Simulation summary

At the HSE06 hybrid DFT level, tetragonal AlGe2Sb (I-42d) (+1.6% isotropic strain within the (001) plane) shows a volume of 27.0 Å³/atom.

At the DFT (PBEsol) level, tetragonal Ag2CdSe4Si (I-42m) (-1% [001] uniaxial strain) shows a volume of 24.9 Å³/atom.

At the PET-MAD-S 1.6 (machine-learned potential) level, rhombohedral ordered Cd0.75Zn0.25S0.75Te0.25 (R3m) shows a volume of 26.0 Å³/atom.

At the PET-OMat-S (machine-learned potential) level, orthorhombic La2NiSi2Zn (Pmm2) shows a volume of 21.6 Å³/atom.

As measured, Bi2GeTe4 (R-3m) has a volume of 29.61 Å³/atom (diffraction). At the rVV10 level, rhombohedral Bi2GeTe4 (R3m) shows a volume of 34.8 Å³/atom.

In experiments on CO3Sr (Pnma), the volume is 12.95 Å³/atom (diffraction). According to HSE06 hybrid DFT, rhombohedral CO3Sr (R32) has a volume of 14.6 Å³/atom.

At the optPBE-vdW level, rhombohedral Sb4Se3 (R-3m) (at 2 GPa) shows a volume of 28.2 Å³/atom.

At the DFT (PBEsol) level, cubic CGaGd3 (Pm-3m) shows a volume of 22.7 Å³/atom.